Simulation summary

Calculations on CoAlSi (No. 216) with DFT-PBEsol yield a C$_{44}$ of 61.74 GPa, a ħω_p (directional average) of 6.733 eV, a ⟨ρλ⟩ (orientational average) of 6.945 10⁻¹⁶ Ω m², a Hill-averaged Poisson ratio of 0.333, a longitudinal wave speed c$_L$ in a polycrystal of 7.106 km s⁻¹ and a transverse sound velocity v$_t$ of the polycrystalline aggregate of 3.557 km s⁻¹.
Calculations on PdF3 (R-3c) with rMS-RPBEl yield an average volume per atom of 14.8 Å³/atom. Measurements on PdF3 (R-3c) find a volume of 12.78 Å³/atom (diffraction).